Calculated properties

Zr2Ni (I4/mcm, no. 140) by r2SCAN => cell volume per atom 18.3 Å³/atom; vs lab value: volume 18.47 Å³/atom (diffraction)
D022 tantalum trialuminide (I4/mmm, no. 139) by LDA => cell volume per atom 15.3 Å³/atom; vs lab value: volume 15.75 Å³/atom (293 K, diffraction)